Crystal & Symmetry & Case & Method & Remark & Result & experiment \\
\hline
ordered Ge$_{0.5}$Si$_{2.5}$N$_{4}$ & Pm & under biaxial strain of -0.8% in the (001) plane & GFN1-xTB (tight binding) & - & mean atomic volume 11.5 Å3/atom & - \\
La$_{6}$Mn$_{6}$Si$_{17}$ & I$\bar{4}$3m & - & DFT-PBE & - & magnetic moment 0.62 μB per atom & - \\
AgAlPt₃O₈ & No. 160 & biaxial ε∥ = +2%, (0001) plane & DFT-PBEsol & - & lattice parameter along the a axis 6.228 angstrom; unit-cell edge length c 13.85 angstrom; mass density 9.082 g/cm^3; mean nearest-neighbor separation 2.011 angstrom; shortest Al nearest-neighbour distance 1.964 angstrom; longest Al bond length in the first coordination shell 2.165 angstrom & - \\
In$_{3}$I$_{2}$Br & P$\bar{6}$m2 & - & PET-OMAD-S (machine-learned potential) & without LO-TO splitting & top zone-centre optical mode 107 1/cm & - \\
TiGeSi & Fdd2 & ε_[010] = +0.5%, uniaxial & DFT-PBE & - & density of states within about 0.2 eV of the Fermi energy 0.364 states/eV per atom & - \\
ordered Ta$_{0.5}$Nb$_{0.5}$C & P4/mmm & - & DFT-PBE & - & density of states within about 0.2 eV of the Fermi energy 0.328 states/eV per atom; average Fermi velocity 8.761 10⁵ m/s & - \\
BiNaRb₂F₆ & P4/mmm & - & DFT-PBEsol & doubtful & softest optical mode frequency at q = 0 (negative if unstable) -77.74 1/cm & - \\
ordered GaP$_{0.875}$As$_{0.125}$ & F$\bar{4}$3m & +2.25% equibiaxial strain in (111), other strain components zero & DFT-PBE & - & mean nearest-neighbor separation 2.410 angstrom; shortest Ga nearest-neighbour distance 2.397 angstrom; longest Ga bond length in the first coordination shell 2.484 angstrom & - \\
As$_{2}$Te$_{2}$S & R3m & - & MACE-MPA-0+D3(BJ) (machine-learned potential) & without LO-TO splitting & top zone-centre optical mode 239 1/cm & - \\
IrPdGe$_{2}$ & P2$_{1}$ & - & PET-OMat-S (machine-learned potential) & - & bulk modulus 150 GPa & - \\
HfNF & F$\bar{4}$3m & - & PBE+U & - & mean atomic volume 11.6 Å3/atom & - \\
GaB3P4 & P-43m & - & MACE-MPA-0 (machine-learned potential) & - & formation energy from the elements -0.20 eV atom⁻¹ & - \\
ordered In$_{0.25}$Ga$_{0.75}$P & P$\bar{4}$m2 & - & SCAN & - & mean atomic volume 21.5 Å3/atom & - \\
Au$_{2}$NiSn & F$\bar{4}$3m & - & DFT-PBEsol & - & formation energy from the elements 0.00 eV atom⁻¹ & - \\
B20 cobalt monosilicide & - & - & WC & - & mean atomic volume 10.6 Å3/atom & - \\
aluminium antimonide & - & ε_[111] = -1%, uniaxial & PBE+D3(BJ) & - & calculated lowest direct band-gap energy E$_{dir}$ 1.497 eV & unstrained AlSb (F-43m): smallest direct gap = 2.39 eV (extrapolated to 0 K) \\
AlCo & P4/nmm & - & DFT-PBE & - & density of states within about 0.2 eV of the Fermi energy 0.699 states/eV per atom; average Fermi velocity 3.273 10⁵ m/s; degree of spin polarisation around E$_{F}$ -33.34 %; largest on-site spin moment 1.206 μB & - \\
diarsenic tritelluride & - & 2D sheet, uniaxial strain of -0.75% parallel to the shortest primitive vector & DFT-PBE & - & electron affinity (EA) 3.89 eV & - \\
ordered HgCl$_{0.5}$Br$_{1.5}$ & - & 2D sheet & DFT-PBE & - & calculated band gap 2.94 eV & - \\
GaAlO$_{3}$ & R$\bar{3}$ & under biaxial strain of +1.5% in the (0001) plane & DFT-PBE & - & lattice parameter along the a axis 5.006 angstrom; unit-cell edge length c 13.29 angstrom; mass density 4.997 g/cm^3; mean nearest-neighbor separation 1.917 angstrom; shortest O nearest-neighbour distance 1.908 angstrom; longest O bond length in the first coordination shell 2.146 angstrom & - \\
Ti$_{3}$Nb$_{3}$Al$_{2}$C$_{4}$ & P3m1 & - & DFT-PBE & - & mass density 5.558 g/cm^3; mean nearest-neighbor separation 2.270 angstrom; lattice parameter along the a axis 3.102 angstrom; unit-cell edge length c 18.80 angstrom; mean distance d$_{avg}$ of the 3 nearest atoms from the Nb site 2.156 angstrom & - \\
KO3Cl & R3m & - & DFT-PBE & - & static k value 5.7 & KO3Cl (P21/m): static permittivity = 5.1 (293 K) \\
Ga2CO & R-3m & - & DFT (LDA) & - & density of states within about 0.2 eV of the Fermi energy 0.139 states/eV per atom & - \\
MgHfTiO$_{5}$ & Amm2 & - & DFT-PBEsol & - & longest Ti bond length in the first coordination shell 2.170 angstrom & - \\
forsterite (dimagnesium silicate) & - & ε_[100] = -1.6%, uniaxial & DFT-r2SCAN & - & longest Si bond length in the first coordination shell 1.656 angstrom; average transverse strain 0.338 % & - \\
Ti$_{3}$VAl$_{2}$C$_{2}$ & P3m1 & under biaxial strain of +2% in the (0001) plane & TPSS & - & density of states within about 0.2 eV of the Fermi energy 0.467 states/eV per atom & - \\
Hf$_{3}$SnSe$_{2}$S$_{6}$ & - & 2D sheet, biaxially strained in plane by +3% & DFT-PBE & - & energy difference ΔE with respect to the unstrained lattice 17.58 meV atom⁻¹; average in-plane stress σ$_{2D}$ (+ tensile, − compressive) 2.206 N/m & - \\
Na$_{2}$BaNI & P4/mmm & - & PET-OMat-S (machine-learned potential) & without LO-TO splitting & top zone-centre optical mode 259 1/cm & - \\
Zn2InAl3O8 & Cm & -1% uniaxial strain along [100] & DFT-PBE & doubtful & directionally averaged hole effective mass (harmonic mean) 2.065 m₀ & - \\
Hf2CN & P4/mmm & - & DFT-PBEsol & without LO-TO splitting & top zone-centre optical mode 558 1/cm & - \\
silicon(IV) oxide & C2/c & under biaxial strain of +1.6% in the (010) plane & DFT-PBEsol & - & electron effective mass 0.55 m₀ & SiO2 (amorphous): electron mass = 0.5 m_e (film, tunnelling effective mass, thermally grown thin oxide, Fowler-Nordheim tunnelling) \\
NbNF & Pmn2$_{1}$ & - & DFT (LDA) & doubtful: it includes the strain energy of another functional's geometry & formation energy from the elements -1.93 eV atom⁻¹ & - \\